First-principles data

[HSEsol] tetragonal Ge3Si (space group P-4m2, #115): calculated Eg (direct) = 1.179 eV
[mBJ] trigonal MgN2Si (space group P3m1, #156), +1.5% biaxial strain in the (0001) plane: calculated Eg (direct) = 2.144 eV [measured: MgN2Si (Pna21): smallest direct gap = 6.35 eV (film, optical transmittance)]